Simulation summary

Experiment gives CdSe (F-43m) an electron mass of 0.119 m_e (film, doped, 10.5 nm, 4.2 K, cyclotron resonance). r²SCAN+rVV10 gives cubic CdSe [F-43m] an electron effective mass of 0.09 electron masses.